Formula & Symmetry & Theory & V/N [A^3/atom] & expt. \\
\hline
Li$_{6}$AsN & R-3m & PBEsol & 15 & - \\
RbF$_{3}$ & R-3m & r2SCAN & 16 & - \\
ZrAsTe & P4/nmm & r2SCAN+rVV10 & 22 & - \\
Be$_{2}$K$_{2}$O$_{3}$ & P-1 & r2SCAN & 16 & - \\
VAlO$_{4}$ & Pc & r2SCAN+rVV10 & 10 & - \\
Cd$_{2}$PI & Pmc2$_{1}$ & r2SCAN & 32 & - \\
SnCs$_{2}$H$_{2}$F$_{4}$ & C2/m & r2SCAN+rVV10 & 18 & - \\
CuHoS$_{2}$ & Pnma & r2SCAN+rVV10 & 20 & volume 20.76 Å³/atom (diffraction) \\
Pd$_{2}$Li$_{2}$Sb & R-3m & PBE & 16 & - \\
BeP2N4 & Fd-3m & HSE06 & 7 & - \\
ZrBrCl & R3m & r2SCAN+rVV10 & 23 & - \\
GeTe3I2 & P-3m1 & r2SCAN+D4 & 36 & - \\
Y$_{3}$C$_{4}$Br$_{2}$ & C2/m & r2SCAN+rVV10 & 19 & - \\
SnTiO$_{4}$ & P2$_{1}$2$_{1}$2 & r2SCAN & 11 & - \\
Na2S & P4/nmm & r2SCAN & 22 & Na2S (Fm-3m): volume 23.39 Å³/atom (diffraction) \\
TaHg$_{2}$OF$_{4}$ & P-1 & r2SCAN+rVV10 & 17 & - \\